Task: estimate the DFT (PBEsol) result for a (110)-oriented MnCoPtNi surface (Pmm2, No. 25) (8.5 Å film).
Answer: mean distance to the nearest neighbour 2.462 Å, distance between the film's outermost nuclei 6.674 Å and shortest distance between two atoms 2.424 Å

Q: What does DFT (PBE) give for a (112̄0)-oriented CoCu surface (P6̄m2, No. 187) (7.4 Å film)?
A: The net magnetic moment is 0.81 μB/atom.

Task: estimate the PET-OMAD-S (machine-learned potential) result for a (100)-oriented Hf₂Ta₃ surface (C2/m, No. 12) (20.7 Å film).
Answer: surface energy 1.88 J/m2

Task: estimate the DFT-LDA result for a (100)-oriented matlockite PbFCl surface (P4/nmm, No. 129) (4.0 Å film).
Answer: calculated band gap 3.65 eV
Measurements on bulk PbFCl (P4/nmm) find a band gap of 5.2 eV (single crystal, reflection spectroscopy).

Task: estimate the DFT (PBE) result for Ga₄P₃N (P4̄3m, No. 215) (remark: doubtful: it includes the strain energy of another functional's geometry).
Answer: energy of mixing from GaP and GaN in the F-43m structure 141.7 meV/atom

Task: estimate the SevenNet-0 (machine-learned potential) result for the (001) surface of Co (Fd-3m) (6.0 Å film).
Answer: surface energy 2.29 J/m2
In experiments on Co (Fm-3m), the mean surface energy is 1.95 J/m² (solid-vapour, near melting point).

Q: What does DFT (PBE) give for a sheet of GeSb2SeTe3 (remark: doubtful)?
A: The ionization energy is 5.04 eV.

Task: estimate the DFT (PBEsol) result for MgZn₂Se₃ (P3m1, No. 156).
Answer: calculated band gap 1.45 eV

Task: estimate the rev-vdW-DF2 result for a sheet of GeSb2STe3 (R3m) (1 layer).
Answer: cleavage energy 0.37 J/m2

Task: estimate the DFT (PBEsol) result for a (010)-oriented ordered AlP₀.₂As₀.₆Sb₀.₂ surface (Imm2, No. 44) (8.2 Å film).
Answer: ionization energy 5.02 eV

Task: estimate the BLYP+D3(BJ) result for the (110) surface of zinc-blende CdSe (F-43m) (17.2 Å film).
Answer: ionization energy 5.46 eV
In experiments on CdSe (wurtzite, P63mc), the ionisation energy is 6.62 eV ((110) face, photothreshold).

Q: What does DFT (PBEsol) give for Pt-site Co in ordered TiPtSi₀.₅Ge₀.₅ (P4̄m2, No. 115) (1 in 8)?
A: The substitution energy is 1.04 eV.

Task: estimate the HSE03 result for a 2D form of GeSSe (P3m1, No. 156) (1 layer).
Answer: calculated smallest direct gap 1.240 eV

Task: estimate the DFT-LDA result for Pb4Si4C5Ge3 (Pm).
Answer: density of states within about 0.4 eV of the Fermi level 0.202 states/eV per atom

Q: What does PBE+D3(BJ) give for Cu-site Ag in Au₂CuSn₃ (P6₃/mcm, No. 193) (25% Ag)?
A: The density of states within about 0.4 eV of the Fermi level is 0.357 states/eV per atom.

Task: estimate the HSEsol result for B8 MgTe.
Answer: calculated band gap 1.49 eV
Measurements on MgTe (phase not stated) find a band gap of 3.5 eV (approximate value).

Q: What does DFT (PBEsol) give for In-site Ge (next to 1 As and 3 Sb) in In₂AlAsSb₂ (P3m1, No. 156) (under +2% of biaxial strain in the (0001) plane (on the ordered crystal's own axes), 1 in 8) (remark: doubtful)?
A: The substitution energy is 0.70 eV.

Q: What does LAK give for antiperovskite Ca₃GeN?
A: The volume is 22.5 Å³/atom.
Measurements on Ca3GeN (Pm-3m) find a volume of 21.53 Å³/atom (diffraction).

Task: estimate the r2SCAN+rVV10 result for a neutral O vacancy (site 1 of 2) in In2O3 (Pbcn) (40-atom cell, O-rich).
Answer: formation energy 4.38 eV

Task: estimate the DFT (PBEsol) result for Ba₂Ag₂PBi (P6̄m2, No. 187).
Answer: volume 28.7 Å³/atom

Q: What does DFT (PBE) give for MgCdZnO₃ (P3m1, No. 156)?
A: The lattice constant a is 3.365 Å, the lattice constant c is 8.423 Å, the density is 5.027 g/cm³, the mean distance to the nearest neighbour is 2.023 Å and the shortest distance between two atoms is 1.965 Å.

Q: What does DFT (PBEsol) give for a neutral Ga interstitial in InGa2AlSb4 (P1) (32-atom cell)?
A: The calculated gap between filled and empty levels is 0.000 eV.

Task: estimate the DFT (PBEsol) result for a neutral Sn monovacancy (site 1 of 3) in ordered Si₀.₅Sn₀.₅ (Imm2, No. 44) (30-atom cell, Si-rich).
Answer: formation energy 1.21 eV

Task: estimate the DFT (PBEsol) result for a (112̄0)-oriented AuInSe₂ surface (R3m, No. 160) (8.6 Å film).
Answer: mean distance to the nearest neighbour 2.522 Å, distance between the film's outermost nuclei 7.608 Å and shortest distance between two atoms 2.439 Å